DFT results

Calculations on Hf$_{6}$In$_{2}$Al (No. 189) with r2SCAN yield a volume of 21.5 Å³ per atom. Calculations on MnIn2TiO6 (R3) with r2SCAN+U yield a volume of 11.8 Å³ per atom. Calculations on Ba$_{2}$YNbO$_{6}$ (No. 12) with r2SCAN yield a volume of 15.1 Å³ per atom. In experiments on Ba2YNbO6 (Fm-3m), the volume is 14.99 Å³/atom (diffraction). Calculations on Ba$_{2}$Cu$_{2}$FeF$_{11}$ (No. 145) with r2SCAN+U yield a volume of 13.9 Å³ per atom. With r2SCAN, we obtain for YAuGa3 (I-4m2) a volume of 18.9 Å³ per atom. Calculations on Tl$_{3}$CdPu$_{2}$S$_{6}$ (No. 12) with r2SCAN+rVV10 yield a volume of 25.7 Å³ per atom. Calculations on Tl$_{4}$Sb$_{2}$S$_{5}$ (No. 8) with r2SCAN+rVV10 yield a volume of 28.2 Å³ per atom. Calculations on Li$_{2}$SrAu$_{2}$Sb$_{2}$ (No. 166) with r2SCAN yield a volume of 23.2 Å³ per atom. Calculations on U$_{3}$Ni$_{3}$Sb$_{4}$ (No. 220) with r2SCAN yield a volume of 21.0 Å³ per atom. Calculations on Pd$_{8}$SbAs$_{2}$ (No. 12) with r2SCAN yield a volume of 16.2 Å³ per atom. With r2SCAN, we obtain for Ti$_{3}$NbMn$_{8}$ (No. 156) a volume of 14.3 Å³ per atom. With r2SCAN+rVV10, we obtain for Rb$_{3}$Na$_{2}$As$_{4}$ (No. 12) a volume of 31.4 Å³ per atom. Calculations on AgAs3O8 (C2/m) with r2SCAN yield a volume of 13.2 Å³ per atom. With r2SCAN, we obtain for BaCaPtGa (No. 38) a volume of 30.1 Å³ per atom. With r2SCAN, we obtain for MgIn2As2 (P63/mmc) a volume of 24.8 Å³ per atom. With r2SCAN+rVV10, we obtain for NaTl$_{2}$PSe$_{4}$ (No. 121) a volume of 27.3 Å³ per atom. Calculations on CuRhTeO6 (C2/c) with r2SCAN+U yield a volume of 11.1 Å³ per atom. With r2SCAN, we obtain for LaCu2Si2 (I4/mmm) a volume of 17.0 Å³ per atom. With r2SCAN, we obtain for V$_{2}$PdC (No. 166) a volume of 11.8 Å³ per atom. Calculations on CrMnCo$_{2}$ (No. 139) with r2SCAN yield a volume of 12.0 Å³ per atom. With r2SCAN+rVV10, we obtain for La$_{3}$AlTe$_{6}$ (No. 36) a volume of 35.8 Å³ per atom. Calculations on Pd$_{3}$Pt$_{5}$ (No. 123) with r2SCAN yield a volume of 15.1 Å³ per atom. Calculations on ZrSnCl6 (R-3) with r2SCAN+rVV10 yield a volume of 26.9 Å³ per atom. With r2SCAN+rVV10, we obtain for C$_{9}$H$_{19}$NO$_{7}$ (No. 1) a volume of 7.8 Å³ per atom.